First-principles data

Compound; Space group; System; experimental value; Method; Remark; Calculated band gap [eV]
2H-molybdenum(IV) telluride; #194; -; band gap 0.96 eV (2H (alpha), 77 K, scanning tunneling spectroscopy); LDA; -; 0.63
Al2 Ga1 Li3 O6; #12; (010) slab, 4.3 Å thick film; -; HSE06@PBE; -; 4.10
ferroelectric orthorhombic hafnium dioxide; -; (100) slab, 5.3 Å thick film; HfO2 (phase not stated): band gap 6.0 eV (gate oxide); HSE06@PBE; -; 5.89
As3 Mg6 P1; #166; -; -; PBEsol; -; 0.61
wurtzite SiGe; #186; (11-20) slab, 5.9 Å layer with hydrogen surface passivation; Si0.5Ge0.5 (alloy, amorphous): optical gap 1.43 eV (film, hydrogenated a-Si,Ge:H, about 50 at.% Ge, magnetron sputtered, Tauc plot); LDA; -; 2.15
S1 Sn2 Te1; #166; -; -; HSE06; doubtful: the step to a band edge, which was taken from another method's bands, may not hold here; 0.00
Ge1 Ni2 Si1; #11; (010) slab, 6.8 Å thick film; -; LDA; -; 0.00
InGa2AlP3As; Cm; -; -; HSE06@PBE; -; 1.43
K4 P2 Zn1; #166; (11-20) slab, 11.3 Å thick film; -; PBE+D3; -; 0.53
Hf4 S7 Se1; -; free-standing 2D crystal; -; HSEsol; -; 1.70
RbNaO2; Pmmn; -; -; r2SCAN; -; 2.28
Hf1 N1 Zr1; #31; (100) slab, 8.2 Å thick film; -; PBE; -; 0.00
zinc-blende AlP; F-43m; (110) surface, 9.7 Å film; bulk AlP (F-43m): band gap 2.45 eV (300 K, indirect absorption edge); HSE06; -; 1.66
Cd1 Se5 Zn4; #119; (100) slab, 4.1 Å thick film; Cd0.2Zn0.8Se (alloy, zincblende, F-43m): band gap 2.37 eV (film, 300 K, spectroscopic ellipsometry); PBEsol; -; 2.41
orthorhombic yttrium manganate; -; (100) slab, 8.4 Å thick film; bulk YMnO3 (P63cm): optical gap 1.35 eV (powder, absorption edge); PBEsol; doubtful: the gap is so narrow that the bands may be crossed or inverted; 0.12
Si2CN4; Aea2; (100) surface, 5.5 Å film; -; HSE06@PBE; -; 4.94